Calculated properties

According to r2SCAN+U, Ba2AlCr2F11 in P3_2 has a calculated least direct gap of 2.85 eV.
According to HSE, BaZrWN4 in P2_1/m has a calculated least direct gap of 2.87 eV, a calculated band gap with spin-orbit coupling of 2.84 eV and a calculated least direct gap with spin-orbit coupling of 2.86 eV.
At the HSE level, Ag3InBr2Cl6 in C2/m shows a calculated least direct gap of 0.73 eV.
According to HSE, KMnScTe3 in Cmcm has a calculated least direct gap of 1.90 eV and a calculated band gap with spin-orbit coupling of 1.69 eV.
According to r2SCAN+rVV10, K2PbZn2S4 in C2/m has a calculated least direct gap of 2.01 eV and a calculated band gap with spin-orbit coupling of 1.62 eV.
At the HSE level, α-AgF2 shows a calculated least direct gap of 2.68 eV. Measurements on it find a band gap of 2.2 eV (alpha-AgF2, ceramic, spectroscopic ellipsometry).
According to HSE, Cs2SnICl3 in I4mm has a calculated least direct gap of 2.05 eV, a calculated band gap with spin-orbit coupling of 1.87 eV and a calculated least direct gap with spin-orbit coupling of 1.87 eV.
According to r2SCAN+U, Sr2NiMoO6 in P2_1/c has a calculated least direct gap of 2.65 eV.
According to r2SCAN+rVV10, Fr2RbYBr6 in Fm-3m has a calculated least direct gap of 4.70 eV, a calculated band gap with spin-orbit coupling of 4.61 eV and a calculated least direct gap with spin-orbit coupling of 4.61 eV.
According to HSE, Ge4SeS3 in Pm has a calculated least direct gap of 1.13 eV and a calculated band gap with spin-orbit coupling of 1.06 eV.
According to HSE, NaPbCrCl6 in P-31c has a calculated least direct gap of 3.25 eV and a calculated band gap with spin-orbit coupling of 3.22 eV.
At the HSE level, GaAtBr in P1 shows a calculated least direct gap of 2.47 eV, a calculated band gap with spin-orbit coupling of 1.76 eV and a calculated least direct gap with spin-orbit coupling of 1.76 eV.
At the HSE level, Li3TbBi2S6 in C2/m (remark: 4f levels left out) shows a calculated least direct gap of 2.90 eV.
At the HSE level, TeS in P2_12_12_1 shows a calculated least direct gap of 1.68 eV, a calculated band gap with spin-orbit coupling of 1.38 eV and a calculated least direct gap with spin-orbit coupling of 1.56 eV.
At the HSE level, LiAg2NpCl8 in P2/m shows a calculated least direct gap of 0.16 eV.
According to HSE, NH4Li(H2PO4)2 in P2_1/c has a calculated least direct gap of 7.60 eV and a calculated band gap with spin-orbit coupling of 7.55 eV.
At the HSE level, RbBaAs in Pnma shows a calculated least direct gap of 1.66 eV and a calculated band gap with spin-orbit coupling of 1.66 eV.
At the HSE level, MgHgZn2Se4 in I-42m shows a calculated least direct gap of 1.98 eV, a calculated band gap with spin-orbit coupling of 1.85 eV and a calculated least direct gap with spin-orbit coupling of 1.85 eV.
At the HSE level, Tl3TiSb3S8 in R-3m shows a calculated least direct gap of 0.91 eV, a calculated band gap with spin-orbit coupling of 0.53 eV and a calculated least direct gap with spin-orbit coupling of 0.76 eV.
At the HSE level, Na2NiH4 in I4/mmm shows a calculated least direct gap of 2.77 eV and a calculated band gap with spin-orbit coupling of 2.75 eV.
According to HSE, C12H12Cl2N2O4S in P-1 has a calculated least direct gap of 4.47 eV and a calculated band gap with spin-orbit coupling of 4.38 eV.
According to HSE, Cs2Ca2US6 in C2/m has a calculated least direct gap of 2.52 eV, a calculated band gap with spin-orbit coupling of 2.32 eV and a calculated least direct gap with spin-orbit coupling of 2.34 eV.
According to HSE, C11H15NO3 in P-1 has a calculated least direct gap of 4.35 eV and a calculated band gap with spin-orbit coupling of 4.29 eV.
According to HSE, LiSrIrF6 in P312 has a calculated least direct gap of 4.79 eV, a calculated band gap with spin-orbit coupling of 4.42 eV and a calculated least direct gap with spin-orbit coupling of 4.42 eV.
According to r2SCAN+rVV10, Na2AgAsSe4 in I-4 has a calculated least direct gap of 0.96 eV.
According to HSE, Gd3AlS6 in Cmc21 has a calculated least direct gap of 3.13 eV.
According to HSE, Cs6K3AlSb4 in P63/mmc has a calculated least direct gap of 1.42 eV, a calculated band gap with spin-orbit coupling of 1.36 eV and a calculated least direct gap with spin-orbit coupling of 1.36 eV.
At the HSE level, Sr2GaAlTe5 in Cmc2_1 shows a calculated least direct gap of 1.33 eV, a calculated band gap with spin-orbit coupling of 1.00 eV and a calculated least direct gap with spin-orbit coupling of 1.07 eV.
According to HSE, Be(H2PO2)2 in P41212 has a calculated least direct gap of 7.52 eV and a calculated band gap with spin-orbit coupling of 7.52 eV.
At the HSE level, Ag2CuP4O12 in C2/c shows a calculated least direct gap of 3.40 eV.
At the HSE level, YIn3Br6 in P2_1/c shows a calculated least direct gap of 3.51 eV and a calculated band gap with spin-orbit coupling of 3.35 eV.
At the GW (G₀W₀@r2SCAN) level, skutterudite Sn3Ir2Se3 in R-3 shows a calculated least direct gap of 1.13 eV, a quasiparticle weight at valence top of 0.77, a quasiparticle weight at conduction bottom of 0.76, a calculated band gap with spin-orbit coupling of 1.15 eV and a calculated least direct gap with spin-orbit coupling of 1.15 eV.